Computed values

Compound	Space group	System	Theory	Remark	Result	experiment
Co2Ir	I4/mmm, no. 139	-	MACE-MPA-0 (machine-learned potential)	not the ground state	GH 137.1 GPa; isotropic Young's modulus in the Voigt–Reuss–Hill (VRH) scheme 348.6 GPa; elastic constant C11 459.2 GPa; elastic constant C12 108.1 GPa; elastic constant C13 195.5 GPa; elastic constant C33 372.4 GPa	-
HgSbO2	R-3m, no. 166	-	SevenNet-0 (machine-learned potential)	doubtful: it relaxed to a cell whose proportions differ from the given one's by over 8%	atomic volume 24.3 Å³/atom	-
TaW2O8	Amm2, no. 38	ε_[010] = -0.8%, uniaxial	PET-OMat-S (machine-learned potential)	-	atomic volume 12.1 Å³/atom	-
PdHgP4	Pc	-	DFT (PBEsol)	doubtful	conduction-band effective mass 0.47 m_e	-
AgGaSn	I4mm, no. 107	+1% isotropic strain within the (001) plane	MACE-MPA-0 (machine-learned potential)	-	atomic volume 21.7 Å³/atom	-
MgMnSe2	I41/amd, no. 141	-	HSE06 hybrid DFT	-	calculated minimum direct band gap 2.079 eV; highest spin moment of any atom 4.511 Bohr magnetons	-
ScSbSeTe2	-	nanosheet, +2.4% in-plane biaxial strain	HSE06 hybrid DFT	doubtful	electron affinity 5.05 eV	-
antiperovskite Ca3SbN	-	ε_[110] = +1%, uniaxial	PET-OMat-S (machine-learned potential)	-	total energy per atom referenced to zero strain 0.806 meV/atom; longitudinal stress in uniaxial tension (+) or compression (−) 1.106 GPa	-
ordered CdS0.25Se0.75	Cm, no. 8	-	r2SCAN meta-GGA	-	calculated minimum direct band gap 1.229 eV	-
FeCo6	R-3m, no. 166	+1.5% isotropic strain within the (0001) plane	DFT (PBEsol)	-	atomic volume 10.7 Å³/atom	-
GeSiCSn	P3m1, no. 156	-	PET-OMat-S (machine-learned potential)	-	formation enthalpy 0.38 eV atom⁻¹	-
4H-Ge	P63/mmc, no. 194	-	LAK	-	atomic volume 24.3 Å³/atom	Ge (Fd-3m): volume = 22.64 Å³/atom (298 K, diffraction)
Ba2ZrSnO6	P4/mmm, no. 123	-	rigid-ion Morse (force field)	-	elastic constant C44 89.41 GPa	-
Mg2Sn2STe3	Pmmm, no. 47	-	DFT (PBEsol)	-	crystal density 5.466 g/cm3; mean nearest-neighbor separation 2.914 Å; lattice parameter a 4.181 Å; b 6.068 Å; c-axis length 8.392 Å; average distance from the Mg site to its 6 nearest neighbors 2.986 Å	-
GeWS3Se	P3m1, no. 156	at 3 GPa	rev-vdW-DF2	-	calculated electronic band gap 0.00 eV	-
LiRhAl2	Fm-3m, no. 225	-	MS2	-	average DOS within approximately ±0.2 eV of the Fermi level 0.367 states/eV per atom; mean Fermi velocity ⟨vF⟩ 8.266 10⁵ m/s	-
Sb	P6/mmm	-	PET-OMAD-S (machine-learned potential)	-	compression modulus 65 GPa	Sb (R-3m): bulk modulus = 39.7 GPa (298 K, high-pressure X-ray diffraction)
Zr3Ti4N7	Immm, no. 71	ε_biax = -3% in the (100) plane, all other strains zero	r2SCAN meta-GGA	-	average DOS within approximately ±0.4 eV of the Fermi level 0.355 states/eV per atom	-
ZrHfSiO6	P2	-	MACE-MPA-0 (machine-learned potential)	-	atomic volume 21.2 Å³/atom	-
monoclinic WO3	P21/c, no. 14	ε_biax = +2% in the (001) plane, all other strains zero	DFT (PBEsol)	doubtful	conduction-band effective mass 0.37 m_e	unstrained WO3 (P21/c): electron mass = 0.9 m_e (298 K, approximate value)
rutile (TiO2)	-	-1.2% isotropic strain within the (100) plane	DFT (PBEsol)	without LO-TO splitting	highest Γ-point phonon frequency 801 1/cm	unstrained TiO2 (rutile, P42/mnm): highest zone-centre phonon = 826 cm⁻¹ (B2g, highest Raman-active mode)
Fe	I4/mmm, no. 139	-	DFT (PBE)	-	lattice parameter a 2.418 Å; c-axis length 3.678 Å; crystal density 8.626 g/cm3; mean nearest-neighbor separation 2.418 Å; shortest Fe nearest-neighbour distance 2.418 Å; maximum first-shell Fe–neighbour separation r_max 2.511 Å	Fe (α, Im-3m): density = 7.87 g/cm³
TaHf2	Fd-3m	-	r2SCAN meta-GGA	doubtful: it includes the strain energy of another functional's geometry	formation enthalpy 0.56 eV atom⁻¹	-
Co2Ni2SiGe	P3m1, no. 156	-	SevenNet-l3i5 (machine-learned potential)	-	compression modulus 213 GPa	-
Hf2ZrTiN4	Cmmm, no. 65	-	DFT (PBEsol)	-	lattice parameter a 6.280 Å; b 8.884 Å; c-axis length 3.147 Å; crystal density 10.44 g/cm3; mean nearest-neighbor separation 2.197 Å; shortest Hf nearest-neighbour distance 2.222 Å	-
LiAuF6	R-3	+1.6% biaxial strain in the (0001) plane	r2SCAN meta-GGA	-	atomic volume 12.4 Å³/atom	-
NiPt	I41/amd	-	LAK	-	net spin moment 0.69 μB/atom	NiPt (disordered, Fm-3m): saturation moment per atom = 0.25 μB (disordered, vibrating sample magnetometer)
ScZnGaO4	R3m	-	DFT (PBEsol)	-	conduction-band effective mass 0.25 m_e	-
CaLa2FeO6	R-3, no. 148	ε_[0001] = +1%, uniaxial	DFT (PBEsol)	-	net spin moment 0.20 μB/atom	-
W2MoGe3Si3	Cm, no. 8	-	DFT (PBE)	-	average DOS within approximately ±0.2 eV of the Fermi level 0.149 states/eV per atom	-
PbTe	P63/mmc	-	DFT-LDA	-	crystal density 6.887 g/cm3; mean nearest-neighbor separation 3.107 Å; lattice parameter a 5.382 Å; c-axis length 6.436 Å; average distance from the Pb site to its 4 nearest neighbors 3.135 Å	PbTe (Fm-3m): density = 8.16 g/cm³ (given as specific gravity)
BaPbF6	R-3m, no. 166	-	SCAN	doubtful: it includes the strain energy of another functional's geometry	formation enthalpy -2.91 eV atom⁻¹	-